{"formula": "tetragonal Ca2Sc2Sb2P", "sg": "I4/mmm", "case": "(100)-oriented surface, t_film = 7.2 Å", "xc": "SG4", "work function Φ [eV]": 3.27}
{"formula": "orthorhombic CuGeO3", "sg": "Pmma", "case": "S substituting for O (3-fold site), 1 in 18", "xc": "revPBE0", "remark": "not the ground state", "computed widest band gap in the vicinity of the Fermi level [eV]": 3.587, "computed gap between the highest occupied and lowest unoccupied levels [eV]": 3.587, "total magnetization of the cell [μ_B]": 5.996, "max. atomic spin moment m_s [μ_B]": 0.763, "experiment": "undoped CuGeO3 (orthorhombic chain germanate, Pmma): band gap = 3.5 eV (optical absorption)"}
{"formula": "orthorhombic Cd2ZnSe3", "sg": "Imm2", "case": "bromine-for-selenium substitution (next to 2 Cd and 2 Zn), 1 in every 15 substituted", "xc": "DFT-HSE06", "computed widest band gap in the vicinity of the Fermi level [eV]": 1.558, "computed gap between the highest occupied and lowest unoccupied levels [eV]": 0.000, "experiment": "undoped Cd2ZnSe3 (alloy, P63mc): band gap = 1.99 eV (295 K, photoluminescence)"}
{"formula": "trigonal Mg6PtAg2", "sg": "P-3m1", "case": "(10-11)-oriented surface, t_film = 14.7 Å", "xc": "DFT-HSE06", "remark": "doubtful: it includes the strain energy of another functional's geometry", "specific surface energy [J/m2]": 0.80}
{"formula": "monoclinic NiSn6Bi", "sg": "C2/m", "case": "(110)-oriented surface, t_film = 10.3 Å", "xc": "DFT-r2SCAN", "specific surface energy [J/m2]": 0.52}
{"formula": "β-molybdenum diboride", "sg": "R-3m", "case": "hafnium-for-molybdenum substitution, 1 in every 8 substituted", "xc": "DFT-r2SCAN", "substitution energy E_sub [eV]": -0.82}
{"formula": "rhombohedral Cd2In2O5", "sg": "R3m", "case": "(11-20)-oriented surface, t_film = 5.3 Å", "xc": "DFT-HSE06", "specific surface energy [J/m2]": 0.91}
{"formula": "YNi2Zn3", "sg": "P6/mmm", "case": "neutral Zn-on-Y antisite, 36-atom cell", "xc": "MS1", "mean density of states in a window of roughly ±0.4 eV centred on E_F [states/eV per atom]": 0.584}
{"formula": "cubic RuPdP", "sg": "F-43m", "case": "(110)-oriented surface, t_film = 3.9 Å", "xc": "SCAN+rVV10", "work function Φ [eV]": 4.97}
{"formula": "hexagonal dipalladium silicide", "sg": "P-62m", "case": "manganese-for-silicon substitution (site 1 of 2), 16.7% Mn doping", "xc": "DFT-PBEsol", "mean density of states in a window of roughly ±0.4 eV centred on E_F [states/eV per atom]": 0.347, "DOS spin polarization near E_F [%]": 10.83, "total magnetization of the cell [μ_B]": 4.584, "max. atomic spin moment m_s [μ_B]": 3.925}
{"formula": "trigonal Zr2Pd4ZnAl", "sg": "P-3m1", "xc": "PET-OMat-S (machine-learned potential)", "frequency of the lowest Γ-point optical mode (negative values denote imaginary frequencies) [cm⁻¹]": 73.35}
{"formula": "Tl2CuNiF6", "sg": "P4/mmm", "case": "neutral Tl vacancy, 30-atom cell", "xc": "DFT-PBEsol", "remark": "not the ground state; doubtful", "mean density of states in a window of roughly ±0.4 eV centred on E_F [states/eV per atom]": 0.538, "DOS spin polarization near E_F [%]": -15.60, "total magnetization of the cell [μ_B]": 3.823, "max. atomic spin moment m_s [μ_B]": 1.623}
{"formula": "Nb2AuC", "sg": "P63/mmc", "case": "Ge substituting for C, 1 in 8", "xc": "DFT-r2SCAN", "substitution energy E_sub [eV]": 4.11}
{"formula": "rhombohedral ordered GeS0.25Se0.25Te0.5", "sg": "R3m", "case": "neutral germanium on the selenium site, relative to the pure elements, supercell of 32 atoms", "xc": "DFT-HSE06", "remark": "doubtful: it includes the strain energy of another functional's geometry", "defect formation energy [eV]": 1.62}
{"formula": "Ti3TaAl2C2", "sg": "P3m1", "xc": "r2SCAN+SOC", "mean density of states in a window of roughly ±0.4 eV centred on E_F [states/eV per atom]": 0.348}
{"formula": "V2Rh9Al", "sg": "P4/mmm", "case": "neutral V vacancy, 48-atom cell, from the pure elements", "xc": "DFT-r2SCAN", "remark": "doubtful", "defect formation energy [eV]": 3.73}
{"formula": "MgHg3Te4", "sg": "I-42m", "case": "Ga substituting for Hg (site 1 of 2), 1 in 12", "xc": "DFT-PBEsol", "computed gap between the highest occupied and lowest unoccupied levels [eV]": 0.000}
{"formula": "HgZnSTe", "sg": "P2", "xc": "rVV10", "B_0 [GPa]": 32}
{"formula": "monoclinic ordered Ag2BiSbTe0.5Se3.5", "sg": "P2/m", "case": "large pair separation", "xc": "TPSSh", "remark": "doubtful: it includes the strain energy of another functional's geometry", "E_int of the pair (< 0 for attraction) [eV]": 0.023}
{"formula": "tetragonal Mg4NbPd5", "sg": "P4/mmm", "case": "(110)-oriented surface, t_film = 8.3 Å", "xc": "DFT-HSE06", "remark": "doubtful: it includes the strain energy of another functional's geometry", "specific surface energy [J/m2]": 1.32}
{"formula": "MgPb4S2Se3", "sg": "R3m", "xc": "DFT-r2SCAN", "CBM effective mass [mₑ]": 0.26}
{"formula": "orthorhombic ZnVAlO4", "sg": "Imma", "case": "neutral aluminum on the zinc site, relative to the pure elements, supercell of 28 atoms", "xc": "DFT-PBEsol", "defect formation energy [eV]": -2.25}
{"formula": "Mg4Sn3Ge3O16", "sg": "P3m1", "case": "neutral Mg vacancy (site 2 of 4), 26-atom cell, from the pure elements", "xc": "MACE-MPA-0 (machine-learned potential)", "defect formation energy [eV]": 9.19}
{"formula": "tetragonal SrLaSi4", "sg": "I-4m2", "case": "tantalum-for-strontium substitution, 1 in every 9 substituted", "xc": "PET-MAD-S 1.6 (machine-learned potential)", "substitution energy E_sub [eV]": 3.39}
{"formula": "rhombohedral YRh2PdGa4", "sg": "R-3m", "case": "(11-20)-oriented surface, t_film = 4.2 Å", "xc": "DFT-r2SCAN", "specific surface energy [J/m2]": 1.38}
{"formula": "Sc2IrPtIn4", "sg": "Amm2", "case": "neutral Sc vacancy (next to 2 Ir), 24-atom cell", "xc": "DFT-r2SCAN", "maximum host-atom displacement [Å]": 0.362}
{"formula": "orthorhombic MnFe2PtNi4", "sg": "Amm2", "xc": "WC", "magnetization M [μB per atom]": 1.53}
{"formula": "rhombohedral ordered Hg0.75Zn0.25Te", "sg": "R3m", "case": "(11-20)-oriented surface, t_film = 11.3 Å", "xc": "PBEsol+D3", "remark": "doubtful: it includes the strain energy of another functional's geometry", "specific surface energy [J/m2]": 0.41}
{"formula": "CsAcS2", "sg": "R3m", "case": "neutral S vacancy (site 2 of 2), 28-atom cell, from the pure elements", "xc": "SevenNet-l3i5 (machine-learned potential)", "defect formation energy [eV]": 2.61}
{"formula": "CoNi3", "sg": "I4/mmm", "xc": "DFT-r2SCAN", "unit-cell parameter a [Å]": 3.466, "lattice constant c [Å]": 14.09, "theoretical density [g/cm^3]": 9.218, "mean nearest-neighbour (NN) spacing [Å]": 2.451, "average bond length from Co to its 12 closest atoms [Å]": 2.465}
{"formula": "Ti2InN", "sg": "P63/mmc", "case": "Sn substituting for Ti, 1 in 16", "xc": "r2SCAN+SOC", "mean density of states in a window of roughly ±0.4 eV centred on E_F [states/eV per atom]": 0.490}
{"formula": "monoclinic SrAgZn2In", "sg": "C2", "case": "gold-for-silver substitution, 1 in every 5 substituted", "xc": "PET-MAD-S 1.6 (machine-learned potential)", "substitution energy E_sub [eV]": -0.88}